First-principles data

GaAuS₃ (space group Pmma) was studied in HSE06+D3, where its computed VBM–CBM gap equals 0.9 eV.

reidite (ZrSiO₄) was studied in DFT-HSE06, where its computed VBM–CBM gap equals 6.0 eV. Measurements on ZrSiO4 (body-centred tetragonal, I41/amd) find a band gap of 6.5 eV (approximate experimental value).

Within DFT-HSE06, CrVO4-type TlPO₄ is found to have a computed VBM–CBM gap of 2.6 eV.

Within DFT-HSE06, Zn₂CaN₂ (space group P-3m1) is found to have a computed VBM–CBM gap of 1.9 eV. Experimentally, Zn2CaN2 (P-3m1) has a band gap of 1.9 eV (crystalline Zn2CaN2, powder, 300 K, optical absorption).

CdSiP2 (space group Pna21) (start: r²SCAN) was studied in GW (G0W0 from r²SCAN), where its computed VBM–CBM gap equals 2.5 eV. When CdSiP2 (chalcopyrite, I-42d) is measured, the band gap is 2.3 eV.

In₄Tl₂Hg₂PtAc₂ (space group P4/mmm) was studied in DFT-r2SCAN, where its computed VBM–CBM gap equals 0.0 eV.

RbBr₂F (space group Cmcm) was studied in r²SCAN+rVV10, where its computed VBM–CBM gap equals 2.0 eV.

Within r²SCAN+rVV10, GaCdSbTe (space group R3m) is found to have a computed VBM–CBM gap of 0.3 eV.

Ni₃Si₇P₁₀ (space group Pmm2) was studied in DFT-r2SCAN, where its computed VBM–CBM gap equals 0.0 eV.

Au₂Ba (space group P6/mmm) was studied in r²SCAN+rVV10, where its computed VBM–CBM gap equals 0.0 eV.

Within DFT-HSE06, 2D layered perovskite Cs₃Sb₂I₉ is found to have a computed VBM–CBM gap of 1.8 eV. Measurements on it find a band gap of 1.95 eV (layered polymorph, powder, UV-vis reflectance).

CuSbTe₂ (space group P3m1) was studied in HSE06 with spin-orbit coupling, where its computed VBM–CBM gap equals 0.4 eV.

La2SiCl2 (space group R-3m) was studied in DFT-HSE06, where its computed VBM–CBM gap equals 0.7 eV.

Within DFT-HSE06, ZnTl₂GeO₄ (space group I-4) is found to have a computed VBM–CBM gap of 3.4 eV.

Within DFT-HSE06, NO₂ClF₆ (space group Cmmm) is found to have a computed VBM–CBM gap of 3.6 eV.

GaInO₃ (space group Ibca) was studied in DFT-HSE06, where its computed VBM–CBM gap equals 3.0 eV. As measured, GaInO3 (β-Ga2O3 type, C2/m) has a band gap of 3.3 eV (approximate).

Within HSE06+D3, Ga₂AgSbTe₂ (space group Cmc2₁) is found to have a computed VBM–CBM gap of 0.8 eV.

LiKO (space group Cmce) was studied in an optimally tuned hybrid, where its computed VBM–CBM gap equals 5.4 eV.

W₃NbTe₆Se₂ (space group Pmm2) was studied in r²SCAN+rVV10, where its computed VBM–CBM gap equals 0.0 eV.

Within DFT-HSE06, TiCoLiO₄ (space group Imma) is found to have a computed VBM–CBM gap of 3.5 eV.

Within DFT-r2SCAN, Be₂Na₂AsP (space group P4mm) is found to have a computed VBM–CBM gap of 1.9 eV.

Hg₂GeO₄ (space group Fddd) was studied in DFT-HSE06, where its computed VBM–CBM gap equals 2.5 eV.

PbBaCl₄ (space group P2₁/m) was studied in r²SCAN+rVV10, where its computed VBM–CBM gap equals 4.3 eV.

Mn₃Br₈ (space group C2/m) was studied in DFT-HSE06, where its computed VBM–CBM gap equals 0.2 eV.

BiCs₃Br₆ (space group P2₁/c) was studied in r²SCAN+rVV10, where its computed VBM–CBM gap equals 4.0 eV.

Within DFT-HSE06, wolframite-type VInO₄ (space group P2/c) is found to have a computed VBM–CBM gap of 3.0 eV.

AuZnPS₄ (space group I-4) was studied in DFT-r2SCAN, where its computed VBM–CBM gap equals 2.1 eV.

Within GW (G0W0 from r²SCAN), RbTaO2(OH)2 (space group Ama2) is found to have a computed VBM–CBM gap of 5.3 eV.

Ge₂(OH)Br·H₂O (space group Cm) was studied in r²SCAN+rVV10, where its computed VBM–CBM gap equals 0.2 eV.

ScPb₂SbO₆ (space group R3) was studied in DFT-HSE06, where its computed VBM–CBM gap equals 4.2 eV.

Au₅Rb₇O₂ (space group Immm) was studied in DFT-HSE06, where its computed VBM–CBM gap equals 1.6 eV.

Sr3Sn2GeTe6 (space group Pm) was studied in DFT-HSE06, where its computed VBM–CBM gap equals 1.1 eV.